| Formula | Space group | System | Theory | Volume [Å³/atom] | measured |
|---|---|---|---|---|---|
| Rb2InBiI6 | R3 | at 1 GPa | r²SCAN | 45 | - |
| AlAu₄Hf | Cmmm, No. 65 | - | HSE03 | 17 | - |
| beta-MoSi2 | P6222 | - | HSE | 13 | MoSi2 (I4/mmm): volume = 13.42 Å³/atom (diffraction) |
| D019 Ir₃W | P6₃/mmc, No. 194 | - | r2SCAN+rVV10 | 14 | volume = 14.35 Å³/atom (diffraction) |